First-principles data

Compound, Symmetry, System, Functional, Remark, Mean atomic volume [Å3/atom], experiment
NaLaTa2O6, Fm-3m, -, MACE-MPA-0 (machine-learned potential), -, 13.0, -
Ti3TaIn2C2, P3m1, -, DFT (r2SCAN), -, 15.1, -
Ta3Si, I-4, -, HSEsol, -, 16.5, -
triclinic CuWO4, P-1, -, DFT-PBEsol, -, 11.0, volume 11.02 Å³/atom (diffraction)
ordered AgZnAl0.5Ga0.5Te3, P1, -, PET-OMAD-S+D3(BJ) (machine-learned potential), -, 28.3, -
Sc2RuPt, Fm-3m, -, LAK, -, 17.5, -
CaYPd2Sn2, P-3m1, -, hybrid DFT (HSE06), -, 22.9, -
SrAuS2, R-3m, -, hybrid DFT (HSE06), doubtful: the cell's symmetry or starting geometry may have kept it from a lower structure, 33.6, -
InGa4P2N2Sb, Cm, under 7.5 GPa pressure, DFT-PBEsol, -, 17.1, -
Zr5Si4, R-3m, -, DFT (r2SCAN), -, 20.3, -
Sr2ZnH6, I4/mmm, -, DFT (r2SCAN), -, 11.7, -
Ca2Cu2ZnO2S2, I4/mmm, -1.5% equibiaxial strain in (100), DFT (r2SCAN), -, 14.3, -